DFT results

Measurements on ScVO4 (I41/amd) find a bulk modulus of 178 GPa (zircon, 300 K, high-pressure powder XRD).
Task: estimate the DFT-PBEsol result for zircon-type scandium vanadate.
Answer: B_0 161 GPa

Task: estimate the PET-MAD-S 1.6 (machine-learned potential) result for the calcium yttrium tin nitride CaY2SnN [P4/mmm].
Answer: B_0 77 GPa

Q: What does vdW-DF3-opt2 give for TaVNi2Al2 [P-4m2]?
A: The B_0 is 158 GPa.

Task: estimate the DFT-PBEsol result for Zr3HfZn4 [P4/mmm].
Answer: B_0 121 GPa

Task: estimate the PET-OMat-S (machine-learned potential) result for TaHf3CN3 [P3m1].
Answer: B_0 252 GPa

Q: What does PET-OMat-S (machine-learned potential) give for ordered Mg0.2Cd0.8Te0.6S0.4 [Cm]?
A: The B_0 is 40 GPa.

Q: What does DFT-PBEsol give for the yttrium tantalum antimonide YTaSb [P4/nmm]?
A: The B_0 is 115 GPa.

Task: estimate the DFT-r2SCAN result for ordered Mg0.5Cd0.5S0.5Te0.5 [R3m].
Answer: B_0 46 GPa

Task: estimate the PET-OMat-S (machine-learned potential) result for KNaCaSn intermetallic [F-43m].
Answer: B_0 20 GPa

Q: What does rVV10 give for Pt2NbS3Se3 [Cm]?
A: The B_0 is 44 GPa.

Task: estimate the MACE-MPA-0 (machine-learned potential) result for InB3Sb2As2 [Amm2].
Answer: B_0 77 GPa

Q: What does PET-OMAD-S (machine-learned potential) give for BaLaCu2Ge2 [P4mm]?
A: The B_0 is 40 GPa.

Q: What does DFT-PBEsol give for AgSrI3Br3 [P1]?
A: The B_0 is 10 GPa.

Task: estimate the SevenNet-l3i5 (machine-learned potential) result for Zr2CB [P4mm].
Answer: B_0 204 GPa

Task: estimate the DFT-PBEsol result for ordered Hf1.5Ti0.5BiP [P3m1].
Answer: B_0 120 GPa

Task: estimate the DFT-PBEsol result for the lead tin sulfide Pb7SnS8 [P4/mmm].
Answer: B_0 60 GPa